Calculated properties

At the DFT (r2SCAN) level, ScInAl2O6 (space group #164) shows a cell volume per atom of 10.6 Å^3/atom.
At the rVV10 level, Xe (xenon) (space group #194) (remark: doubtful: two programs disagree under rVV10) shows a cell volume per atom of 54.4 Å^3/atom.
At the DFT-PBEsol level, MgZn5Se6 (space group R32) shows a cell volume per atom of 22.8 Å^3/atom.
According to DFT (r2SCAN), Bi3SbS3 (space group #11) has a cell volume per atom of 31.6 Å^3/atom.
At the MACE-MPA-0 (machine-learned potential) level, MnNi2Li (space group #225) shows a cell volume per atom of 11.8 Å^3/atom.
At the DFT-PBEsol level, Y2Ni8SiGe (space group Immm) (-1% biaxial strain in the (001) plane) shows a cell volume per atom of 13.2 Å^3/atom.
At the MACE-MPA-0+D3(BJ) (machine-learned potential) level, α-WSnO4 shows a cell volume per atom of 14.1 Å^3/atom. Experiment gives it a volume of 13.65 Å³/atom (diffraction).
According to DFT (r2SCAN), Rb2MoWCl12 (space group #166) (+1.5% biaxial strain parallel to (0001)) has a cell volume per atom of 29.0 Å^3/atom.
According to PET-OMat-S (machine-learned potential), CaPt2Au4 (space group #139) has a cell volume per atom of 19.0 Å^3/atom.
According to SevenNet-0 (machine-learned potential), LaPtSn2 (space group #11) has a cell volume per atom of 26.0 Å^3/atom.
At the vdW-DF2 level, rock salt silver chloride shows a cell volume per atom of 23.8 Å^3/atom. Measurements on it find a volume of 21.33 Å³/atom (diffraction).
At the PET-OMAD-S+D3(BJ) (machine-learned potential) level, pyrite-type SiN2 (-1.2% biaxial strain parallel to (001)) shows a cell volume per atom of 7.1 Å^3/atom.
At the rVV10 level, C4H10Se (space group #1) (+1.5% biaxial strain parallel to (010)) shows a cell volume per atom of 9.3 Å^3/atom.
According to PET-OMAD-S (machine-learned potential), Hf3TiN2 (space group Amm2) has a cell volume per atom of 14.3 Å^3/atom.
At the DFT-PBEsol level, NbIrCo2 (space group Amm2) shows a cell volume per atom of 12.7 Å^3/atom.
According to r2SCAN+D3(BJ), TaSn3Te8 (space group P-3m1) has a cell volume per atom of 31.4 Å^3/atom.
At the PET-OMat-S+D3(BJ) (machine-learned potential) level, SrCaZnP2 (space group #36) (-1% biaxial strain parallel to (001)) shows a cell volume per atom of 22.3 Å^3/atom.
According to SevenNet-0 (machine-learned potential), FeIr3Ga2 (space group #123) (+1% biaxial strain parallel to (110)) has a cell volume per atom of 14.2 Å^3/atom.
At the PET-OMAD-S (machine-learned potential) level, KAgC2N2 (space group #166) (-2% axial strain in the [1-100] direction) shows a cell volume per atom of 23.3 Å^3/atom. Measurements on unstrained KAgC2N2 (P-31c) find a volume of 23.02 Å³/atom (diffraction).
According to MACE-MPA-0 (machine-learned potential), TaMnPd6 (space group #123) has a cell volume per atom of 15.5 Å^3/atom.
At the PET-OMat-S (machine-learned potential) level, TlCaSbCl6 (space group #149) shows a cell volume per atom of 34.1 Å^3/atom.
According to DFT (r2SCAN), Mg6Zr3Sc5 (space group #38) (ordered Amm2 structure with 25% unlike-atom pairs) has a cell volume per atom of 23.4 Å^3/atom.
At the r2SCAN+rVV10 level, Sn2As2Te5 (space group #164) (-1.5% biaxial strain parallel to (0001)) shows a cell volume per atom of 29.4 Å^3/atom.
According to DFT-PBEsol, UFeAs2 (space group #129) (+2% axial strain in the [100] direction) has a cell volume per atom of 16.7 Å^3/atom.
At the MACE-MPA-0 (machine-learned potential) level, Au9AlSn2 (space group #123) shows a cell volume per atom of 18.9 Å^3/atom.
At the DFT (r2SCAN) level, Rb2HgF6 (space group #225) shows a cell volume per atom of 17.7 Å^3/atom.
At the DFT-PBEsol level, Ba3Ga2O6 (space group #139) (under 10 GPa pressure) shows a cell volume per atom of 14.1 Å^3/atom.
At the DFT (r2SCAN) level, Ba2Au4Zn3Ga (space group #115) (+4.5% biaxial strain parallel to (001)) shows a cell volume per atom of 23.6 Å^3/atom.
At the DFT-PBEsol level, Ag2CdSiSe4 (space group #121) shows a cell volume per atom of 25.0 Å^3/atom.
According to DFT-PBEsol, Ag2SiTe3 (space group Cc) has a cell volume per atom of 29.3 Å^3/atom.
According to DFT-PBEsol, Pb3SnSe2Te2 (space group #99) has a cell volume per atom of 30.5 Å^3/atom.
At the DFT-PBEsol level, HfZrSi2 (space group #123) (+2% axial strain in the [100] direction) shows a cell volume per atom of 18.9 Å^3/atom.